First-principles data

Within MGGAC, ordered Hf2Sc0.5Ga0.5N (space group P-6m2) is found to have a density of states within about 0.2 eV of the Fermi level of 0.422 states/eV per atom.
Within HSE06+D3(BJ), Ba2N (space group R-3m) is found to have a calculated band gap of 0.00 eV. In experiments on it, the band gap is 0 eV (metallic, no gap).
Within DFT (PBEsol), WTaSi4C6 (space group P3m1) is found to have a formation energy of 0.07 eV per atom.
UPt2 (space group Cmcm) was studied in DFT (PBEsol), where its magnetic moment equals 0.35 μB per atom.